Calculated properties

Within PET-OMat-S+D3(BJ) (machine-learned potential), C20H12N4S4 (space group C2/c) (at 3 GPa) is found to have a volume of 9.5 Å³/atom. As measured, C20H12N4S4 (C2/c) at ambient pressure has a volume of 11.37 Å³/atom (293 K, diffraction).